First-principles data

compound  space group  case  experiment  method  result
Ge4(CO3)Br6·H2O  P21/m  -  -  HSE06  computed energy gap 3.55 eV
γ-lithium iron(III) oxide  -  -  LiFeO2 (disordered rock salt, Fm-3m): bulk modulus = 152.8 GPa (300 K, synchrotron powder XRD)  r2SCAN+U  bulk elastic modulus 140 GPa
cubic Nb6AuIn  No. 200  -  -  r2SCAN  formation energy from the elements -0.08 eV per atom
trigonal Hf2MoC3  No. 164  -  -  r2SCAN  bulk elastic modulus 280 GPa
orthorhombic Ca2In  No. 62  -  -  r2SCAN  density ρ 3.37 g/cc; decomposition energy (negative if stable) -2 meV/atom; cohesion energy 2.66 eV per atom; total density of states (TDOS) at EF 0.64 per eV per atom
orthorhombic TaNbO5  No. 62  -  -  HSE06  formation energy from the elements -2.79 eV per atom
zinc-blende GeSi  F-43m  -  -  r2SCAN+rVV10  conduction-band effective mass 0.29 m_0
1T-Sc2CCl2  No. 164  -  -  r2SCAN+rVV10  density ρ 3.18 g/cc; decomposition energy (negative if stable) -58 meV/atom; cohesion energy 5.63 eV per atom
orthorhombic Ba2Si5N8  No. 31  -  -  G₀W₀@r2SCAN  computed smallest vertical QP gap minus fundamental QP gap (G₀W₀ without e–h interaction) 0.00 eV
monoclinic CaYF5  No. 15  -  -  r2SCAN  magnetic moment per atom 0.00 μB/atom
(1 0 1) tetragonal Zr2CoCuSn2 surface  No. 122  nonmagnetic calculation  -  r2SCAN  E_surf 1.93 J/m^2
triclinic SrZr7Ta8C16  No. 2  -  -  r2SCAN  magnetic moment per atom 0.00 μB/atom